RPBE run on (112̄0) rhombohedral Ba₁₂CaAu₇ surface in R3̄ (remark: on (11−20), next to Au and Ba) finished: barrier to splitting gaseous H2 in RPBE = 0.58 eV, transition-state energy for splitting H2 in RPBE = 0.58 eV
r²SCAN run on Pd3Pt4 in Immm, (017) surface (remark: on (017), S next to Pt, H to Pd and Pt) finished: energy of H2S's fragments side by side in r2SCAN = -1.81 eV
r²SCAN+rVV10 run on rhombohedral Na₂CaSi₄ in R3̄m finished: magnetic moment = 0.00 μB per atom
r²SCAN run on orthorhombic Y₂Zr₅Ir₃ in Cmc2₁ finished: formation energy = -0.69 eV per atom
r²SCAN run on tetragonal Sc₃MgIn₄ in I4/mmm (remark: the magnetic order is undecided) finished: magnetic moment = 0.12 μB per atom
r²SCAN run on orthorhombic VCr₂Si₆ in C222 finished: density = 5.01 g/cm³, energy above competing phases = 25 meV/atom, cohesive energy = 4.71 eV/atom, states at Fermi level = 0.24 per eV per atom
GGA-PBEsol run on α-Zr₅Si₄ finished: volume = 18.1 Å³ per atom
r²SCAN run on tetragonal MoCr₄ in I4/m finished: magnetic moment = 0.00 μB per atom
r²SCAN run on cubic Gd₃Sc₂Al₃O₁₂ in Ia3̄d (remark: the magnetic order is undecided) finished: largest atomic moment = 6.89 μB, magnetisation = 0.00 T, lead of parallel spins over the best other order = 0.0 meV per magnetic atom; vs measured: ordered moment 6.77 μB (powder, for Gd, field-saturated magnetisation per Gd at 2 K)
r²SCAN run on orthorhombic EuAg₄Ga in Cmmm finished: density = 8.78 g/cm³, energy above competing phases = 23 meV/atom, cohesive energy = 2.97 eV/atom, states at Fermi level = 0.49 per eV per atom
r²SCAN run on tetragonal Mg₄Au₃Ge in P4/mmm finished: shear modulus = 25 GPa, Young's modulus = 68 GPa
r²SCAN run on Ni6InTe2 in I4mm, (001) surface finished: adsorption energy of whole H2 in r2SCAN = -0.12 eV
HSE06+D3 run on tetragonal BeAl₂SiN₄ in I4̄ finished: formation energy = -1.46 eV per atom
r²SCAN run on trigonal BaVTeO₆ in P3̄1c finished: magnetic moment = 0.00 μB per atom
r²SCAN run on Ca2MgCu2 in C2/c, (221) surface finished: work function = 3.18 eV
r²SCAN+U run on orthorhombic potassium tetrafluoroferrate(III) (KFeF₄) in Cmcm finished: magnetic moment = 0.00 μB per atom